DFT results

DFT (PBEsol) gives B3 beryllium telluride (biaxial ε_∥ = +1.5%, (001) plane) a computed minimum direct band gap of 3.482 eV. As measured, unstrained BeTe (F-43m) has a smallest direct gap of 4.2 eV.
HSE06@PBE gives Au2S (gold(I) sulfide) (Pn-3m, cubic) a computed energy band gap of 2.69 eV.
PET-OMat-S (machine-learned potential) gives face-centered cubic palladium (biaxial ε_∥ = +2.25%, (001) plane) a mean atomic volume of 15.4 Å^3/atom. Experiment gives unstrained Pd (Fm-3m) a volume of 14.71 Å³/atom (diffraction).
PET-OMAD-S (machine-learned potential) gives PtZrSi (Pnma, orthorhombic) (remark: without LO-TO splitting) a top zone-centre optical mode of 372 1/cm.